We ran rVV10 on GeSnS2Te2 in P3m1 and found that its atomic volume is 26.8 Å^3/atom.

When PtPd in P-6m2 is calculated with AM05, the atomic volume is 14.7 Å^3/atom.

When FePtNi in I4mm (under biaxial strain of +0.8% in the (110) plane) is calculated with r2SCAN, the atomic volume is 12.9 Å^3/atom.

We ran r2SCAN+SOC on AgAu₂Cu₂ in C2/m and found that its atomic volume is 15.1 Å^3/atom.

We ran PBEsol on beta-RbCuC₂ and found that its atomic volume is 24.4 Å^3/atom. Measurements on it find a volume of 24.47 Å³/atom (diffraction).

We ran r2SCAN+SOC on Cu₂GaBS₄ in I-4 (+1.5% [100] uniaxial strain) and found that its atomic volume is 16.3 Å^3/atom.

We ran PBEsol on L12 TaIr₃ and found that its atomic volume is 14.7 Å^3/atom. In experiments on TaIr3 (Pm-3m), the volume is 14.70 Å³/atom (diffraction).

We ran r2SCAN on BaSrBiTaO6 in Cm and found that its atomic volume is 15.3 Å^3/atom.

We ran PET-OMat-S (machine-learned potential) on ordered Cd₀.₂₅Hg₀.₂₅Zn₀.₅Te in P3m1 and found that its atomic volume is 33.0 Å^3/atom.

When ordered Cs₀.₅Rb₀.₅LiS in P4mm is calculated with PET-MAD-S 1.6 (machine-learned potential), the atomic volume is 24.9 Å^3/atom.

When AgSbO3 in C2/m is calculated with optB88-vdW, the atomic volume is 14.5 Å^3/atom. As measured, AgSbO3 (Fd-3m) has a volume of 13.44 Å³/atom (298 K, diffraction).

We ran r2SCAN on AlB₂N₃ in P3m1 (external pressure of 5 GPa) and found that its atomic volume is 7.3 Å^3/atom.

We ran PBEsol on CaY₂Cu in P4/mmm and found that its atomic volume is 27.8 Å^3/atom.

We ran mBEEF on Hf2WGa3 in R-3m and found that its atomic volume is 16.6 Å^3/atom.

When ordered SrS₀.₅Te₀.₅ in P4/mmm is calculated with HSE06, the atomic volume is 32.9 Å^3/atom.

We ran HSE06 on HfTi₂C₃ in P-3m1 (external pressure of 15 GPa) and found that its atomic volume is 12.1 Å^3/atom.